In the lab, Na2H4AlO4Cl (P4/nmm) shows a = 7.541, c = 5.059 Å (single crystal, single-crystal X-ray diffraction). Calculations on tetragonal Na2H4AlO4Cl (P4/nmm, tetragonal) with DFT-PBEsol yield an a-axis lattice constant of 7.549 Å, a unit-cell edge length c of 4.947 Å, a calculated density of 2.079 g cm⁻³ and a mean nearest-neighbour (NN) spacing of 1.389 Å.
With GLLB-SC, we obtain for Mg2ZnBN3 (P63/mmc) (-2.25% biaxial strain in the (0001) plane, other dimensions held) an electron effective mass of 0.27 mₑ.